AgHgCdSiS4 [I-4, #82] / DFT (r2SCAN) / formation enthalpy -0.40 eV/atom
Ti2PtNiSi2 [R3m, #160], +1.2% strain applied along the [11-20] axis / hybrid DFT (HSE06) / calculated minimum direct band gap 1.770 eV / median optical transition energy 3.483 eV
Cu10AlPt [P-62m] / SCAN+rVV10 / average DOS within approximately ±0.4 eV of the Fermi level 0.344 states/eV per atom
TiSeS4 [P2/m, #10] / r2SCAN+D3(BJ) / formation enthalpy -0.65 eV/atom
Eu2Pt6Si [C2/m, #12] / DFT (PBEsol) / longitudinal sound velocity vl (polycrystalline) 3.964 km/s / S-wave velocity of the polycrystalline material 1.926 km/s / Debye temperature from elastic wave velocities 247.1 K
C14H16Cl2N2O6 [P-1, #2], under an applied pressure of 8 GPa / r2SCAN+D3(BJ)-ATM / volume per atom 7.4 Å^3/atom [lab value: C14H16Cl2N2O6 (P-1) at ambient pressure: volume = 9.91 Å³/atom (180 K, diffraction)]
In5P2Bi2Sb [C2], +1.5% biaxial strain in the (001) plane / DFT (r2SCAN) / calculated band-gap energy 0.00 eV
KCdCrBr6 [P312, #149] / DD-PBE0 / calculated band-gap energy 4.12 eV
Cu2HgSiS4 [Pmn21] / DFT (r2SCAN) / formation enthalpy -0.50 eV/atom
AgAlS2 [Pna21, #33], +1.5% strain applied along the [001] axis / DFT (PBEsol) / volume per atom 20.8 Å^3/atom [lab value: unstrained AgAlS2 (P3m1): volume = 18.14 Å³/atom (diffraction)]
Sc6S2Se2Te5 [C2/m, #12] / rev-vdW-DF2 (remark: doubtful) / CBM effective mass 0.54 m0
Sc2Cu2Al2InSn [Cmmm] / hybrid DFT (HSE06) / volume per atom 18.1 Å^3/atom
ordered SnS1.5Se0.25Te0.25 [P3m1, #156] / vdW-DF-cx / calculated band-gap energy 0.00 eV
O3-type NaCoO2, -1% strain applied along the [1-100] axis / DFT (PBEsol) (remark: doubtful) / low-frequency dielectric constant 10.9
CrPt [Pmma, #51], -2% equibiaxial strain in (001) / DFT (r2SCAN) / average DOS within approximately ±0.4 eV of the Fermi level 0.979 states/eV per atom / largest atomic spin magnetic moment 3.023 μ_B / strain energy per atom 12.34 meV per atom / average in-plane stress (σxx + σyy)/2 (tensile > 0) -7.126 GPa [lab value: unstrained CrPt (CuAuI type, P4/mmm): ordered moment = 2.24 μB (for Cr, 300 K, atomically ordered)]
β-Al2TiO5 [Cmcm], +2% uniaxial strain along [001], other dimensions held / DFT (r2SCAN) / average nearest-neighbor distance 1.854 Å / minimum first-shell coordination distance d_min of O 1.832 Å / maximum first-shell O–neighbour separation r_max 2.177 Å
VAs [I41md, #109] / MS1 / calculated band-gap energy 0.00 eV [lab value: VAs (Pnma): band gap = 0 eV (metallic, no gap)]
PbCdSTe [R3m, #160], under an applied pressure of 1.5 GPa / r2SCAN+rVV10 / calculated minimum direct band gap 0.891 eV
Pd2AgCu3 [P4/mmm, #123] / DFT (PBEsol) (remark: without LO-TO splitting) / maximum zone-center phonon frequency (no LO-TO splitting) 222 cm-1
In2Ga2PAs3 [F-43m] / BEEF-vdW / formation enthalpy -0.26 eV/atom
MoPtSe3Te [Cm, #8], under an applied pressure of 1.5 GPa / rev-vdW-DF2 / average DOS within approximately ±0.2 eV of the Fermi level 0.629 states/eV per atom
Hf2ZrNbO8 [P-42m, #111] / MACE-MPA-0 (machine-learned potential) (remark: without LO-TO splitting) / maximum zone-center phonon frequency (no LO-TO splitting) 682 cm-1
TiWInC [P63mc, #186] / hybrid DFT (HSE06) / lowest optical phonon frequency at Γ (imaginary shown as negative) 62.49 cm-1
Ge7Si2C3 [P3m1, #156] / PET-OMAD-S (machine-learned potential) / formation enthalpy 0.44 eV/atom